GGA-PBEsol gives FeSi-type OsSi a bulk modulus B of 233 GPa.

PET-OMat-S (machine-learned potential) gives LaMo₂B₂ (I4/mmm) a bulk modulus B of 98 GPa.

GGA-PBEsol gives B₄PAsSb₂ (I4̄2m) a bulk modulus B of 126 GPa.

PET-OMAD-S (machine-learned potential) predicts that antifluorite Rb₂S has a bulk modulus B of 19 GPa.

PET-OMAD-S (machine-learned potential) predicts that ScNi2Ga (Fm-3m) has a bulk modulus B of 138 GPa.

GGA-PBEsol predicts that NaCl-type KH has a bulk modulus B of 15 GPa. In the lab, KH (Fm-3m) shows a bulk modulus of 15.6 GPa (powder, high-pressure X-ray diffraction).

GGA-PBEsol predicts that AlBN₂ (R3m) (-2% biaxial strain in the (11-20) plane) has a bulk modulus B of 278 GPa.

PBEsol+D3 predicts that Rb₄ClF₃ (Pm3̄m) has a bulk modulus B of 26 GPa.

GGA-PBEsol gives beta-PbF₂ a bulk modulus B of 77 GPa. In the lab, it shows a bulk modulus of 61.07 GPa (fluorite, 300 K, adiabatic, from single-crystal elastic constants, ultrasonic pulse).

GGA-PBEsol gives InAl₂P₂As (I4̄m2) a bulk modulus B of 75 GPa.

DFT-LDA gives ZrPtSi (F4̄3m) a bulk modulus B of 176 GPa.

PET-OMAD-S (machine-learned potential) predicts that CsCl-type PdCa (Pm-3m) has a bulk modulus B of 60 GPa.

GGA-PBEsol predicts that BeZnS₂ (P3m1) has a bulk modulus B of 86 GPa.

PET-OMat-S (machine-learned potential) gives TaVMoP3 (P3m1) a bulk modulus B of 187 GPa.

GGA-PBEsol predicts that β-HgS (F4̄3m) has a bulk modulus B of 60 GPa. In experiments on HgS (cinnabar, P3121), the bulk modulus is 19.4 GPa (diamond-anvil powder XRD).

PET-OMAD-S (machine-learned potential) predicts that YAu2Sn (Fm-3m) has a bulk modulus B of 96 GPa.

PET-OMAD-S (machine-learned potential) predicts that Ag (Fm3̄m) has a bulk modulus B of 112 GPa. When it is measured, the bulk modulus is 100.7 GPa (fcc).

GGA-PBEsol predicts that B2 CoAl (Pm-3m) has a bulk modulus B of 194 GPa. In experiments on it, the bulk modulus is 162 GPa.

GGA-PBEsol predicts that YPtP (F4̄3m) has a bulk modulus B of 121 GPa.

GGA-PBEsol gives GaBAs₂ (P4̄m2) a bulk modulus B of 96 GPa.

GGA-PBEsol gives IrRhAg₂ (P3m1) a bulk modulus B of 196 GPa.

GGA-PBEsol predicts that rock-salt TaC (Fm-3m) (at 7.5 GPa) has a bulk modulus B of 378 GPa. When TaC (rock salt, Fm-3m) at ambient pressure is measured, the bulk modulus is 283 GPa (single crystal, from measured single-crystal elastic constants).

DFT-LDA predicts that ordered Mg₀.₅Cd₀.₅Se (P4̄m2) has a bulk modulus B of 54 GPa.

GGA-PBEsol gives TaAs₂ (C2/m) a bulk modulus B of 147 GPa.

GGA-PBEsol predicts that HfTi3N4 (Pm-3m) has a bulk modulus B of 294 GPa.

GGA-PBEsol gives CuAu-ordered GaAlAs2 (P-4m2) (-1.2% uniaxial strain along [001]) a bulk modulus B of 72 GPa.

GGA-PBEsol gives fluorite-type SrCl2 (Fm-3m) (at 0.5 GPa) a bulk modulus B of 41 GPa. In the lab, SrCl2 (fluorite, Fm-3m) at ambient pressure shows a bulk modulus of 37.04 GPa (single crystal, 300 K, isothermal, resonance).

GGA-PBEsol predicts that LiC (Immm) has a bulk modulus B of 44 GPa. Measurements on LiC (Immm) find a bulk modulus of 39 GPa (powder, synchrotron XRD in a diamond anvil cell).

GFN1-xTB (tight binding) predicts that InGaAlP3 (P3m1) has a bulk modulus B of 71 GPa.

PET-OMAD-S (machine-learned potential) predicts that AgAl₃ (Cmmm) has a bulk modulus B of 89 GPa.

DFT-LDA gives CuScO₂ (R3̄m) (on the lattice of CuGaO2) a bulk modulus B of 243 GPa.

GGA-PBE predicts that perovskite KZnF₃ has a bulk modulus B of 71 GPa. Measurements on it find a bulk modulus of 79.97 GPa (perovskite, 295 K, adiabatic, ultrasonic pulse).